* tetragonal Fe2Al3 in I4/mmm: r2SCAN magnetic moment per atom 0.00 μ_B/atom
* LiSr3AlAs2Se2 in P2/m: an optimally tuned hybrid with spin-orbit coupling calculated band-gap energy 1.92 eV
* orthorhombic Y6Mg5Si4 in Immm, (112) facet: r2SCAN surface formation energy 0.90 J m-2
* orthorhombic CaHfO3 in Pnma, no spin: r2SCAN formation energy from the elements -3.65 eV/atom; vs observed: CaHfO3 (Pnma): formation enthalpy = -425.1 kcal/mol (298 K)
* LuY3Ti4O14 in R-3m: r2SCAN bulk modulus 205 GPa
* orthorhombic Ca6FeCrN6 in Amm2: r2SCAN shear elastic modulus 53 GPa, E-modulus 134 GPa
* monoclinic K3AuO2 in C2/c: r2SCAN magnetic moment per atom 0.00 μ_B/atom
* monoclinic Ni35IrTe24 in Pm: r2SCAN shear elastic modulus 35 GPa, E-modulus 91 GPa
* monoclinic CsLiWO4 in Cc: r2SCAN shear elastic modulus 11 GPa, E-modulus 29 GPa
* orthorhombic CdIn2Zr2S8 in C2221: r²SCAN+rVV10 average volume per atom 23.5 Å³/atom
* orthorhombic ZrGe2 in Fddd: r2SCAN formation energy from the elements -0.54 eV/atom
* trigonal MgInAsTe in P-3m1: r²SCAN+rVV10 bulk modulus 52 GPa
* monoclinic Rb2Zn3O4 in C2/c: r2SCAN shear elastic modulus 31 GPa, E-modulus 80 GPa
* trigonal Sc3Nb2InB8Sb in P3m1: r2SCAN average volume per atom 12.3 Å³/atom
* hexagonal In7Ga5O18 in P-62m: HSE06 calculated min. direct gap 3.22 eV, calculated band gap including spin-orbit coupling 3.10 eV
* LaAcCoAlO6 in P21/m, no spin: r2SCAN crystal density 8.14 g/cm³, cohesive energy Ec 6.36 eV/atom
* antipolar orthorhombic HfO2, (110) facet: r2SCAN surface formation energy 1.69 J m-2
* orthorhombic BaGe in P212121: r2SCAN average volume per atom 32.6 Å³/atom; vs observed: BaGe (Cmcm): volume = 32.45 Å³/atom (diffraction)
* tetragonal LiSc2Zr3Pt4AuPb2Sn3 in I-4m2: r²SCAN+rVV10 shear elastic modulus 61 GPa, E-modulus 158 GPa
* orthorhombic Cs2UO4 in Cmmm: HSE06 calculated band-gap energy 3.82 eV
* tetragonal Ta3Re4Al in I4/mmm, (105) facet: PBEsol surface formation energy 3.53 J m-2
* tetragonal Y3Ni2RhSb3 in I-4m2, (116) facet, non-spin-polarized: r2SCAN surface formation energy 1.26 J m-2
* Y2RuAl in Fm-3m, (110) surface: r2SCAN surface formation energy 1.25 J m-2
* cubic Ti4C3N in Pm-3m, dilute-limit Cu incorporation: r2SCAN solution energy of Cu 2.60 eV, ΔH_sol(Cu) at saturation 2.60 eV, misfit volume of Cu 10.7 Å³, solution enthalpy difference (at saturation minus from the element) 0.00 eV